Q: What does LDA give for CuAl₂SeTe₃ (space group No. 1)?
A: The V/N is 26.6 Å³ per atom.

Task: estimate the MACE-MPA-0 (machine-learned potential) result for TiNbSi₄C₆ (space group No. 25).
Answer: V/N 11.5 Å³ per atom

Task: estimate the r²SCAN+SOC result for Ti₃Mo₃Ge₂Si (space group No. 189).
Answer: V/N 15.4 Å³ per atom

Task: estimate the r²SCAN result for HfTi₂Re (space group No. 71).
Answer: V/N 17.6 Å³ per atom

Task: estimate the PET-OMAD-S (machine-learned potential) result for In2Al2As3P (space group Amm2).
Answer: V/N 24.7 Å³ per atom

Task: estimate the PBEsol result for HfV₂Rh₉ (space group No. 164).
Answer: V/N 13.8 Å³ per atom

Task: estimate the HSE06 result for D022 VNi₃ (space group No. 139) (+1.6% uniaxial strain along [001]).
Answer: V/N 10.8 Å³ per atom
When unstrained VNi3 (I4/mmm) is measured, the volume is 11.31 Å³/atom (diffraction).

Q: What does HSEsol+SOC give for NaScCu₂Cl₆ (space group No. 148)?
A: The V/N is 22.5 Å³ per atom.